At the r²SCAN level, Hg6PAs3 [R-3m] shows an average volume per atom of 26.4 A^3/atom.
According to PW91, HfNbN2 [R-3m, rhombohedral] has a density of electronic states g(E) within roughly 0.2 eV on either side of the Fermi level of 0.341 states/eV per atom and a mean Fermi speed of 8.214 10⁵ m/s.
At the GW (G0W0 from PBE) level, rock-salt cesium bromide shows a computed Eg of 6.98 eV. In the lab, CsBr (Pm-3m) shows a band gap of 7.3 eV.
At the PBE+D3(BJ) level, zirconium silicon telluride [P4/nmm, tetragonal] (constrained to the ZrGeTe lattice) shows a C33 of 100.5 GPa and a C44 of 70.79 GPa.
At the PET-OMat-S (machine-learned potential) level, RhAuSn2 [P-3m1, trigonal] shows a ΔHf of -0.35 eV per atom.
At the PBE+D3(BJ) level, ordered GaTe0.5Se0.5 [P-3m1, trigonal] (under uniaxial strain of +1.5% in the [1-100] direction, other dimensions fixed) shows a lowest optical-branch frequency at the BZ center (negative for an imaginary mode) of 18.62 1/cm.
At the GGA-PBE level, InGaO3 [Cm, monoclinic] ((100) in-plane biaxial strain of -1.5%) (remark: doubtful) shows a directionally averaged hole effective mass (harmonic mean) of 3.040 m₀.
According to rev-vdW-DF2, Ag2HfMoF12 [Cmmm, orthorhombic] (-1% axial strain in the [010] direction) has a longest Ag–X distance (X = first-shell neighbor) of 2.467 Å and an average strain perpendicular to the loading direction of 0.129 %.
According to GGA-PBE, zinc-blende gallium(III) arsenide [F-43m, cubic] has an average volume per atom of 23.8 A^3/atom. In experiments on it, the volume is 22.59 Å³/atom (diffraction).
At the r²SCAN level, Ti2CuAl3 [Cm, monoclinic] ((010) in-plane biaxial strain of -1.5%) shows a unit-cell parameter a of 8.904 Å, a b-axis lattice constant of 3.882 Å, a unit cell dimension c of 5.513 Å, a ρ of 4.476 g cm⁻³, a ⟨dNN⟩ of 2.680 Å and a distance from titanium to the closest atom in its first coordination shell of 2.685 Å.
According to PET-MAD-S 1.6 (machine-learned potential), marcasite-type RuTe2 [Pnnm] (+3.6% uniaxial strain along [100], other dimensions held) has a lowest optical-branch frequency at the BZ center (negative for an imaginary mode) of 102.0 1/cm.
At the HSE06@PBE level, hexagonal boron nitride (-2.4% axial strain in the [1-100] direction) (remark: doubtful: the cells may differ in a second way, such as a distortion that only some of them made, so their differences needn't come from the stated change) shows a computed Eg (direct) of 4.864 eV. Experimentally, BN (hexagonal (layered), P63/mmc) has a smallest direct gap of 6.42 eV (film, 300 K, photocurrent excitation spectroscopy).
According to r²SCAN, ordered BaSe0.5S0.5 [P4/mmm, tetragonal] ((001) in-plane biaxial strain of +3.6%) has a strain energy of 25.32 meV atom⁻¹ and a ⟨σ∥⟩ (tension positive) of 2.918 GPa.
At the DFT-LDA level, InBAsSb [R3m, rhombohedral] shows a bulk elastic modulus of 73 GPa.
According to HSE, MnNiV2O7 [C2] (remark: not the ground state) has a maximum site-projected spin moment of 4.022 μ_B.
At the HSE level, CaSnTi2O6 [P4/mmm] shows a computed Eg of 2.67 eV.
At the LAK level, anti-NiAs-type niobium mononitride (+0.8% axial strain in the [1-100] direction) shows a density of electronic states g(E) within roughly 0.2 eV on either side of the Fermi level of 0.285 states/eV per atom and a mean Fermi speed of 4.255 10⁵ m/s.
According to DFT-LDA, TiNiCuAl [P4mm, tetragonal] has a density of electronic states g(E) within roughly 0.2 eV on either side of the Fermi level of 0.926 states/eV per atom, a mean Fermi speed of 3.298 10⁵ m/s and a maximum site-projected spin moment of 0.000 μ_B.
According to PET-OMat-S (machine-learned potential), a sheet of MgB2H8 has a lowest optical-branch frequency at the BZ center (negative for an imaginary mode) of -410.2 1/cm.
According to GGA-PBEsol, IGZO [R3m, rhombohedral] ((0001) in-plane biaxial strain of -1%) has a unit-cell parameter a of 3.284 Å, a unit cell dimension c of 26.05 Å, a ρ of 6.426 g cm⁻³, a ⟨dNN⟩ of 1.980 Å, a distance from zinc to the closest atom in its first coordination shell of 1.968 Å and a longest Zn–X distance (X = first-shell neighbor) of 1.987 Å. Experimentally, InGaZnO4 (R-3m) has a density of 6.1 g/cm³ (single crystal, epitaxial film, X-ray reflectivity).
According to RPBE, MoAl4 [Immm, orthorhombic] (remark: doubtful: it includes the strain energy of another functional's geometry) has a ΔHf of 0.12 eV per atom.
According to PET-OMat-S (machine-learned potential), Ti3TaNb2C6 [P-6m2] (remark: without LO-TO splitting) has an ω_max(Γ) of 827 1/cm.
At the GGA-PBEsol level, Na3TaSe4 [I-43m] (remark: doubtful: it includes the strain energy of another functional's geometry) shows a ΔHf of -0.92 eV per atom.
According to GGA-PBE, Li2VNbO6 [R-3, rhombohedral] has a ΔHf of -2.36 eV per atom.